FeNiAl2 (Fm-3m, #225) by DFT-r2SCAN => energy of formation -0.45 eV/atom; vs experiment: AlFe0.5Ni0.5 (alloy, Pm-3m): formation enthalpy = -89 kJ/mol (high-temperature direct synthesis calorimetry)
KNa2NiO2 (I4/mmm, #139) by DFT-r2SCAN => energy of formation -1.22 eV/atom
SnMo2O5 (C2/c) by r2SCAN+rVV10 => energy of formation -1.80 eV/atom
MnGaSi (Fdd2, #43), spin-paired calculation by DFT-r2SCAN => energy of formation -0.03 eV/atom
WMo6Re2C9 (P-6m2) by DFT-r2SCAN => energy of formation -0.12 eV/atom
La4SbO4I (C2/m, #12) by DFT-r2SCAN => energy of formation -3.12 eV/atom
Y2Zn2TaN5 (P21/m, #11) by DFT-r2SCAN => energy of formation -1.19 eV/atom
Rb2CuVO4 (C2/m, #12) by DFT-r2SCAN => energy of formation -2.07 eV/atom
Rb2KNaTc2O3(PO4)2 (R3, #146) by DFT-HSE06 => energy of formation -2.02 eV/atom
SrMnO2(SO4) (P21, #4) by r2SCAN+U => energy of formation -2.23 eV/atom
ZnIn2SnO6 (R3, #146) by r2SCAN+rVV10 => energy of formation -1.84 eV/atom
ordered Cs0.5Rb0.5Cu2F6 (I-4m2, #119) by r2SCAN+rVV10 => energy of formation -2.16 eV/atom